- orthorhombic LiYMgNiAl2 (Cmcm, no. 63): DFT (PBE) computed band gap 0.0 eV
- triclinic TiVCl2F4 (P1, no. 1): r2SCAN+U computed band gap 0.7 eV
- tetragonal BaLu2ZnO5 (P4mm, no. 99): r2SCANh computed band gap 2.8 eV
- rhombohedral BeTe (R3m, no. 160): hybrid DFT (HSE06) computed band gap 2.9 eV; vs experiment: BeTe (F-43m): band gap = 2.8 eV (indirect)
- orthorhombic Cr4ZnSiB4 (Cmmm, no. 65): DFT (r2SCAN) computed band gap 0.0 eV
- tetragonal Sr4CrOsTc2O12 (P4/m, no. 83): r2SCAN+U computed band gap 0.7 eV
- cubic ZrOS: DFT (PBE) computed band gap 2.5 eV
- La4O5Se2 (C2/m): r2SCAN+rVV10 computed band gap 0.9 eV
- CaCO3 (P6322): optB86b-vdW computed band gap 4.3 eV
- Ba5Bi2O9Br2 (R32): DFT (PBEsol) computed band gap 0.9 eV
- orthorhombic AgPb2BiSe4 (Cmmm, no. 65): hybrid DFT (HSE06) computed band gap 0.0 eV
- tetragonal KCaBi (P4/nmm, no. 129), start: HSE06: GW (G₀W₀@HSE06) computed band gap 2.0 eV
- monoclinic SrSi(PO4)2 (C2/m, no. 12): hybrid DFT (HSE06) computed band gap 7.5 eV
- rhombohedral Mg5Au6Sn9 (R3m, no. 160): DFT (r2SCAN) computed band gap 0.0 eV
- monoclinic MnCr2O6 (P2_1/c, no. 14): r2SCAN+U computed band gap 0.0 eV
- tetragonal Sr2CuMnO3S (P4/nmm, no. 129): DFT (r2SCAN) computed band gap 0.0 eV
- cubic KBH4 (Pm-3n, no. 223): DD-r2SCANH computed band gap 9.8 eV
- NaSrFeIrO6 (R3): r2SCAN+U computed band gap 0.5 eV
- monoclinic PtTe2I (P2/m, no. 10): hybrid DFT (HSE06) computed band gap 0.0 eV
- CdTe2 (Pa-3): hybrid DFT (HSE06) computed band gap 1.1 eV; vs experiment: CdTe2 (Pa-3): band gap = 1.08 eV (film, indirect gap)
- orthorhombic V2OBr2 (Fddd, no. 70): r2SCAN+U computed band gap 1.5 eV
- tetragonal LiCu2PS4 (I-42m, no. 121): hybrid DFT (HSE06) computed band gap 2.9 eV
- monoclinic LiZnMn2S4 (Pc, no. 7): DFT (r2SCAN) computed band gap 0.0 eV
- rhombohedral HgSe (R-3c, no. 167): r2SCAN+rVV10 computed band gap 1.7 eV; vs experiment: HgSe (F-43m): band gap = 0.0 eV (zero-gap material)
- InGeI3 (Pnma): hybrid DFT (HSE06) computed band gap 2.3 eV
- RbNi3O6 (Cmcm): hybrid DFT (HSE06) computed band gap 2.3 eV
- cubic LiMg4B3N6 (Im-3m, no. 229): DFT (PBE) computed band gap 1.3 eV
- rhombohedral K4CdAs2 (R-3m, no. 166): hybrid DFT (HSE06) computed band gap 1.2 eV
- tetragonal Mn2NiAuSn2 (P-4m2, no. 115): DFT (r2SCAN) computed band gap 0.0 eV
- NaCaCd3Tl (P63mc): DFT (r2SCAN) computed band gap 0.0 eV
- orthorhombic RbSnSb (Imm2, no. 44): hybrid DFT (HSE06) computed band gap 0.9 eV
- Li2CrH4 (I4/mmm): hybrid DFT (HSE06) computed band gap 2.7 eV